Computed values

PBEsol gives a sheet of Sn2PbGe3Se6 (remark: doubtful) an ionization potential (IP) of 4.66 eV. PBEsol gives Li4H8O4Br3Cl in Pm a mean nearest-neighbour (NN) distance of bromine for a coordination number of 2 of 2.265 Å. PET-OMat-S (machine-learned potential) predicts that a neutral vacant Si site (Va_Si) (site 1 of 2) in HfZrSi2O8 in #119 (36-site supercell, all Δμ = 0 relative to the elemental phases) has an E_f of 14.56 eV. PBEsol predicts that a (101)-oriented surface of BaMn2Sb2 in #139 (film 4.2 angstroms in thickness) (remark: not the ground state) has a spin polarization near the Fermi level of -30.15 % and a largest atomic spin magnetic moment of 3.257 μB. vdW-DF-cx gives a (10-10)-oriented surface of wurtzite AlP (film 16.8 angstroms in thickness) an ionization potential (IP) of 5.75 eV. PBE gives a sheet of CdGeBr2Cl4 (remark: doubtful) a hole conductivity effective mass (directional harmonic mean) of 4.925 mₑ. PET-OMat-S (machine-learned potential) predicts that a neutral Ga vacancy (site 2 of 2) in InGaAs2 in R3m (32-atom cell, from the pure elements) has an E_f of 2.84 eV. WC predicts that Co2MnWP2 in #31 (remark: doubtful: it includes the strain energy of another functional's geometry) has a formation energy referenced to the Pnma phases of CoWP and CoMnP of 29.35 meV/atom. PBEsol gives a (10-10)-oriented surface of hexagonal CdS (film 14.3 angstroms in thickness) an ionization potential (IP) of 5.93 eV. Experiment gives CdS (P63mc) an ionisation energy of 7.26 eV (photoemission). RPBE predicts that NaLiTa2O6 in #146 (remark: doubtful: it relaxed to a cell whose proportions differ from the given one's by over 8%) has a m_e* of 2.67 mₑ. PBE+D3(BJ) predicts that a two-dimensional structure of NbSSe in #160 (3-layer stack) (remark: doubtful) has a WF of 5.64 eV. r2SCAN gives a (11-20)-oriented surface of InGaMgO4 in #160 (film 6.7 angstroms in thickness) a computed VBM–CBM gap of 2.36 eV.